Calculated properties

Task: estimate the AMSET without the carriers' screening of phonons (r²SCAN's bands fitted to HSE06's, with spin-orbit coupling) result for CsI$_2$In (space group P2$_1$/c, #14).
Answer: share of polar phonons in the pure crystal's scattering of electrons at 600 K 98 %, ratio of the best axis's peak power factor with electrons at 600 K by AMSET to the worst axis's at that doping 22.1, peak power factor with electrons at 600 K by AMSET along the best axis 2.5 μW/(cm K²), conductivity with 10¹⁹ electrons per cm³ at 600 K by AMSET 4 S/cm and mobility with 10¹⁹ electrons per cm³ at 600 K by AMSET 2 cm²/(V s)

Task: estimate the DD-r²SCANH with spin-orbit coupling result for BaZn2BeO4 (space group I-42m).
Answer: calculated band gap 4.22 eV

Task: estimate the r²SCAN with independent particles and HSE06's gap result for Bi$_2$O$_2$Se (space group I4/mmm, #139).
Answer: spread of the onset of absorption between polarisations 0.21 eV, electronic permittivity by independent particles 10.11, limiting solar efficiency of a film 500 nm thick 7.7 % and absorption coefficient at 589 nm 0.00 per μm
Measurements on it find an electronic permittivity of 13.3 (single crystal, in the basal plane, infrared reflectivity fit).

Task: estimate the AMSET without the carriers' screening of phonons (r²SCAN's bands fitted to HSE06's, with spin-orbit coupling) result for In$_2$Se$_4$Te (space group C2/m, #12) (temperature: 300, bands: hse06, carriers: electrons, doping: 19).
Answer: Seebeck coefficient with 10¹⁹ electrons per cm³ at 300 K by AMSET -189 μV/K, peak power factor with electrons at 300 K by AMSET 3.5 μW/(cm K²), peak power factor with electrons at 300 K by AMSET along the best axis 7.6 μW/(cm K²), ratio of the best axis's peak power factor with electrons at 300 K by AMSET to the worst axis's at that doping 6.3 and peak figure of merit with electrons at 300 K for an assumed lattice 0.09

Q: What does r2SCAN give for GaLi$_{12}$Mg$_6$ (space group R$\bar{3}$, #148)?
A: The depth of absorption at 30.4 nm by TDDFT is 565.2 nm, the depth of absorption at 58.4 nm by TDDFT is 293.7 nm, the reflectance at 30.4 nm by TDDFT is 0.00 %, the reflectance at 58.4 nm by TDDFT is 0.30 % and the depth of absorption at 30.4 nm over that at 58.4 nm is 1.92.

Task: estimate the self-consistent phonons (a learned potential corrected by r²SCAN, on DFT's structure as the potential relaxed it when warm) result for Al$_2$CMo$_3$ (space group P4$_1$32, #213) (temperature: 300).
Answer: lowest static frequency in the superlattice at 300 K by SCPH in a potential corrected to r2SCAN -26 cm⁻¹, static frequency of the softest mode that doubles the cell at 300 K by SCPH in a potential corrected to r2SCAN 36 cm⁻¹, static frequency of the lowest optical mode at Γ at 300 K by SCPH in a potential corrected to r2SCAN -26 cm⁻¹, anharmonicity σ, with zero-point motion, at 300 K by SCPH in a potential corrected to r2SCAN 0.25, volume at 300 K by SCPH in a potential corrected to r2SCAN 13.55 Å³ per atom and vibrational free energy at 300 K by SCPH in a potential corrected to r2SCAN 13.5 meV per atom

Task: estimate the r2SCAN result for B$_8$Mn$_3$Mo$_3$(110) surface (space group Pmm2, #25).
Answer: surface energy 2.12 J/m2

Q: What does r2SCAN give for Bi$_4$O$_{11}$Ta$_2$ (space group P$\bar{1}$, #2)?
A: The lattice thermal conductivity in its best direction at 300 K by the Boltzmann equation in r2SCAN is 1.91 W/(m K).

Task: estimate the G0W0@r²SCAN result for L12 AuPd$_3$.
Answer: lifetime of electrons at 2 eV by G0W0 7.9 fs, inelastic mean free path of electrons at 2 eV by G0W0 9.4 nm, inelastic mean free path of electrons at 5 eV by G0W0 3.09 nm, lifetime of holes at 2 eV by G0W0 1.6 fs and inelastic mean free path of holes at 2 eV by G0W0 0.6 nm

Q: What does r²SCAN+U give for Li3Cu2W4O16 (space group P1)?
A: The largest atomic moment is 0.73 μB, the magnetisation is 0.00 T and the lead of parallel spins over the best other order is -1 meV per magnetic atom.

Q: What does r²SCAN+rVV10 give for AgAl$_3$As$_2$Te$_2$(001) surface (space group P$\bar{4}$m2, #115) (remark: may be polar)?
A: The surface energy is 0.98 J/m2.

Q: What does PBEsol, from the optical spectrum give for LaSrTe$_2$ (space group R$\bar{3}$m, #166) (wavelength: 1064, thickness: 10)?
A: The plasma energy of the free electrons is 3.59 eV.

Task: estimate the r2SCAN result for GeHf$_2$ (space group I4/mcm, #140).
Answer: magnetic moment 0.00 μB/atom

Q: What does Boltzmann equation in r²SCAN give for orthorhombic CrO$_4$V (temperature: 300)?
A: The mean width of the phonons, as a share of their frequency, in r2SCAN at 300 K is 0.6 % and the share of the lattice thermal conductivity that is tunnelling between modes in r2SCAN at 300 K is 0.76 %.

Task: estimate the MPB, on r²SCAN with the gap of HSE06 result for C$_3$N$_6$Sc$_2$ (space group R$\bar{3}$c, #167).
Answer: shortest wavelength at which a waveguide's dispersion is anomalous 733 nm

Task: estimate the r²SCAN's bands fitted to HSE06's (with spin-orbit coupling) result for AgLuSe$_2$ (space group P2$_1$2$_1$2$_1$, #19).
Answer: band gap of the bands used, in HSE06 with spin-orbit coupling 2.11 eV

Task: estimate the r2SCAN result for CrNdO$_4$Sr(100) surface (space group I4mm, #107) (remark: 4f levels left out).
Answer: ionization potential 2.89 eV

Q: What does r2SCAN give for Ga$_5$Mn$_4$Ru(105) surface (space group P4/mmm, #123)?
A: The work function is 4.52 eV.

Task: estimate the derived from displacements and Berry phases for the dielectric response (r²SCAN+U) result for CaFeLaO$_6$Ta (space group Pc, #7).
Answer: mean frequency of the polar vibrations 196 cm⁻¹

Q: What does HSE06 give for MgO$_6$Ta$_2$ (space group Pbcn, #60)?
A: The formation energy is -2.97 eV/atom.

Task: estimate the r2SCAN result for GaGeTm$_2$ (space group P2$_1$/m, #11).
Answer: density 9.07 g/cm³, energy above competing phases -5 meV/atom and states at Fermi level 0.56 per eV per atom

Q: What does r²SCAN+U give for BaO$_6$W$_2$ (space group C2/m, #12)?
A: The volume is 15.7 Å³/atom.

Q: What does r2SCAN give for CuSi$_4$Zr$_2$ (space group Cmcm, #63)?
A: The plasma energy in r2SCAN is 3.41 eV, the resistivity at 300 K of a square wire 8 nm wide in r2SCAN is 40.2 μΩ cm, the phonon-limited resistivity at 77 K by Ziman's formula in r2SCAN is 2.28 μΩ cm, the Drude lifetime of the electrons at 300 K in r2SCAN is 15.9 fs, the rise of the phonon-limited resistivity with temperature at 300 K in r2SCAN is 0.407 % per K and the ratio of the highest to the lowest resistivity by direction in r2SCAN is 3.61.

Task: estimate the r2SCAN result for rock-salt MgS (space group Fm$\bar{3}$m, #225).
Answer: density 2.66 g/cm³, energy above competing phases -842 meV/atom and cohesive energy 4.01 eV/atom
Experiment gives it a density of 2.68 g/cm³ (cubic, 298 K) and a cohesive energy of 4.04 eV per atom (with the zero-point energy taken out).

Q: What does r²SCAN+rVV10 give for BaIn$_2$Mg$_2$ (space group I4/mmm, #139)?
A: The volume is 29.5 Å³/atom.

Task: estimate the rev-vdW-DF2 result for InSbTe$_3$ (space group R3m, #160).
Answer: volume 32.0 Å³/atom

Task: estimate the HSE06 result for Lu$_2$O$_5$Zr (space group C2/m, #12) (temperature: 300).
Answer: lattice thermal conductivity along c at 300 K by the Boltzmann equation in HSE06 3.09 W/(m K)

Q: What does r²SCAN, for the best-conducting or the mean polarisation give for Ba8Ca3Nb5O24 (space group I4/mmm) (remark: above a zero of ε1 at 0.41 eV that is too damped to count)?
A: The energy of the lowest plasmon for the best-conducting or the mean polarisation is 12.98 eV.

Q: What does DD-RSH-CAM with spin-orbit coupling give for CdMgSSe (space group P3m1, #156)?
A: The calculated band gap is 2.99 eV.

Task: estimate the r²SCAN, from the Fermi surface result for CN$_3$Zr$_4$ (space group R$\bar{3}$m, #166).
Answer: mean plasma frequency 6.85 eV

Task: estimate the r²SCAN, Reuss's bound at 300 K result for AlC$_2$GaMo$_4$ (space group P$\bar{6}$m2, #187).
Answer: Reuss bulk modulus at 300 K by r2SCAN 194.0 GPa

Q: What does r2SCAN give for ReRu (space group P-6m2)?
A: The volume is 14.1 Å³/atom.